Simulation summary

formula  space group  system  method  remark  ΔE_f [eV/atom]  expt.
BeAlGaTe4  P1, triclinic  2/2 SL  GGA-PBEsol  -  -0.34  -
3R-copper(I) aluminate  -  -  GGA-PBEsol  -  -2.12  -
lanthanum triiodide (LaI3)  P63/m, hexagonal  -  HSE06 hybrid DFT  doubtful: it includes the strain energy of another functional's geometry  -1.82  LaI3 (Cmcm): formation enthalpy -668.9 kJ/mol (298 K)
Fe6RuIr  P-6m2, hexagonal  1/1 SL  GGA-PBEsol  -  -0.04  -
CdHgSn2Se2  Pccm, orthorhombic  1/1 SL  PBEsol+D3(BJ)  doubtful: it includes the strain energy of another functional's geometry  -0.21  -
K6OSeS  P3m1  1 + 1 superlattice  HSE06 hybrid DFT  doubtful: it includes the strain energy of another functional's geometry  -1.07  -
MnCoFe2  P4/mmm, tetragonal  2/2 SL  PET-OMat-S (machine-learned potential)  -  0.02  -
CaGeN  P4/nmm, tetragonal  -  HSE06 hybrid DFT  -  -0.62  -
chalcopyrite-type CuPN2  -  -  r2SCAN meta-GGA  doubtful: two programs disagree under PBEsol  -0.33  -
LiSePS  Pm, monoclinic  -  RPA@r2SCAN  doubtful: it includes the strain energy of another functional's geometry  -0.68  -
RuNiAu2  P4mm  -  GGA-PBEsol  -  0.18  -
CdNiSn2N4  I-4, tetragonal  1/1 SL  SevenNet-l3i5 (machine-learned potential)  -  0.33  -
YGe2  I41/amd, tetragonal  -  mBEEF  doubtful: it includes the strain energy of another functional's geometry  -0.56  -
LaAmI6  P-3, trigonal  2/2 SL  GGA-PBEsol  -  -1.58  -
Sc2Ni8ZnAu  P-4m2, tetragonal  1/1 SL  MS2  doubtful: it includes the strain energy of another functional's geometry  -0.38  -
Hf3Zr3PtPd  R3, rhombohedral  1/1 SL  HSE06 hybrid DFT  -  -0.44  -
KNaIn2As2  Cm, monoclinic  1/1 SL  HSE06 hybrid DFT  -  -0.46  -
BaSrAg4Al2  C2/m  2 + 2 superlattice  GGA-PBEsol  -  -0.21  -
AgAuIn2  P21/c, monoclinic  2/2 SL  HSE06 hybrid DFT  -  -0.13  -
ordered ZrTe0.5Se0.5  Pmc21, orthorhombic  -  optB86b-vdW  doubtful: it includes the strain energy of another functional's geometry  -1.08  -
aluminum monotelluride (AlTe)  P63/mmc, hexagonal  -  DFT-LDA  -  -0.25  -
SrNiPtGe  P2/c  2 + 2 superlattice  GGA-PBEsol  -  -0.56  -
Cs2AuCuTeSe  C2/m, monoclinic  2/2 SL  r2SCAN+D4  -  -0.78  -
Ba2Ag4Zn2SiGe  Pmm2  1 + 1 superlattice  HSE06 hybrid DFT  -  -0.19  -
Sc3BiSe2  Immm, orthorhombic  -  SevenNet-l3i5 (machine-learned potential)  -  -1.28  -
Zr8Cu2AsP  P422  1 + 1 superlattice  PET-OMat-S (machine-learned potential)  -  -0.52  -
BaSr2TeSe2  Cc, monoclinic  -  r2SCAN meta-GGA  -  -2.25  -
Ba2SbSnAs  P21/m  -  optPBE-vdW  -  -0.88  -
Pt2Al  I4/mmm, tetragonal  -  r2SCAN+SOC  -  -0.83  Pt2Al (Pmma): formation enthalpy -0.9121 eV/atom (quoted from the de Boer 1988 and Pretorius 1991 compilations)
Cu3Li  Pm-3m, cubic  -  RPA@PBEsol  doubtful: it includes the strain energy of another functional's geometry  -0.02  -
Sr2AuBi  Fm-3m  -  GGA-PBEsol  -  -0.84  -
Pt2Rh2CuAl3  Pmmm, orthorhombic  3/3 SL  r2SCAN meta-GGA  -  -0.90  -